compound	space group	functional	E_f [eV per atom]	experiment
FrRa2SbBr2	P-3m1, #164	r2SCAN+rVV10	-1.7	-
NaSH	R3m	DFT (r2SCAN)	-0.8	NaSH (R-3m): formation enthalpy = -56.5 kcal/mol, or -0.817 eV/atom (298 K)
PdBrCl	P-1, #2	optB86b-vdW	-0.4	-
LiTl3Cl6	Fm-3m, #225	rev-vdW-DF2	-1.2	-
Ba2BiNbO6	Cmc2_1, #36	DFT (PBE)	-2.5	-
Pb2CdF6	I4/mmm, #139	optB86b-vdW	-2.4	-
MnFeCl4	P2_12_12, #18	r2SCAN+U	-1.4	-
CoMn2F6	P2_1/c, #14	r2SCAN+U	-2.8	-
BaMnCoSi2	P4/nmm	DFT (r2SCAN)	-0.4	-
Lu5In3	P6_3/mcm, #193	DFT (r2SCAN)	-0.4	-
Na2Se	Pnma, #62	DFT (r2SCAN)	-1.2	Na2Se (Fm-3m): formation enthalpy = -343 kJ/mol, or -1.185 eV/atom (reaction calorimetry in liquid ammonia)
YAg4Si2	Cmmm	DFT (r2SCAN)	-0.3	-
N2S3O	P2_1, #4	r2SCAN+D4	0.1	-
CsErCdTe3	Cmcm	DFT (r2SCAN)	-1.3	-
Heusler ScPt2Al	-	DFT (PBEsol)	-1.1	-
C4H2P2OCl4	P-42_1m, #113	r2SCAN+D4	-0.4	-